Computed values

[PBE] CuAu-ordered InGaP2 (space group P-4m2) (remark: doubtful): total (electronic + ionic) dielectric constant = 14.5
[PBEsol] GaP (space group R-3m), -0.75% biaxial strain in the (0001) plane (remark: doubtful): total (electronic + ionic) dielectric constant = 13.7 [observed: unstrained GaP (cubic, F-43m): static permittivity 11.1]
[PBEsol] SnSi2O6 (space group C2/c, no. 15), -1% biaxial strain parallel to (100): total (electronic + ionic) dielectric constant = 7.2
[PBEsol] Si2N2O (space group Cmc21), +2.4% biaxial strain in the (010) plane: total (electronic + ionic) dielectric constant = 6.3 [observed: unstrained Si2N2O (Cmc21): static permittivity 6.17 (dielectric measurement at 1 MHz)]
[PBEsol] anatase-type SnO2 (space group I41/amd, no. 141), -3% strain along the [110] axis, no transverse cell relaxation: total (electronic + ionic) dielectric constant = 9.2 [observed: unstrained SnO2 (cassiterite, P42/mnm): static permittivity 13 (natural mineral, dielectric-liquid separation method)]
[PBEsol] AlN, +0.8% biaxial strain parallel to (10-10): total (electronic + ionic) dielectric constant = 8.7 [observed: unstrained AlN (wurtzite, P63mc): static permittivity 8.8]
[PBE+D3(BJ)] WMoS2Se2 (space group P3m1), -1.5% biaxial strain in the (0001) plane: total (electronic + ionic) dielectric constant = 13.3
[PBEsol] wurtzite MgTe (space group P63mc), +1.2% biaxial strain in the (0001) plane: total (electronic + ionic) dielectric constant = 8.1 [observed: unstrained MgTe (β, wurtzite, P63mc): static permittivity 6.1]
[r2SCAN] Hf3SnO8 (space group Immm, no. 71): total (electronic + ionic) dielectric constant = 21.6 [observed: Hf3SnO8 (alloy, Pbcn): static permittivity 13 (dielectric measurement)]
[PBEsol] layered α-LiAlO2, +1% biaxial strain parallel to (0001): total (electronic + ionic) dielectric constant = 11.9
[PBE] LaBiS3 (space group P3m1, no. 156): total (electronic + ionic) dielectric constant = 35.9
[PBE] ScInAl2O6 (space group P-3m1): total (electronic + ionic) dielectric constant = 13.8
[PBE] wurtzite CdS (space group P63mc), at 3 GPa (remark: doubtful): total (electronic + ionic) dielectric constant = 9.3 [observed: CdS (P63mc) at ambient pressure: static permittivity 9.5 (single crystal, surface-wave substrate)]
[PBEsol] NaCl: total (electronic + ionic) dielectric constant = 5.9 [observed: static permittivity 5.9 (halite, at 1 MHz)]
[PBEsol] TiO2 (space group P6222, no. 180): total (electronic + ionic) dielectric constant = 8.2 [observed: TiO2 (phase not stated): static permittivity 100 (same at 1 MHz)]
[PBEsol] α-cristobalite SiO2, +1.2% [100] uniaxial strain: total (electronic + ionic) dielectric constant = 4.0 [observed: unstrained SiO2 (cristobalite, P41212): static permittivity 3.81 (ceramic, microwave frequency)]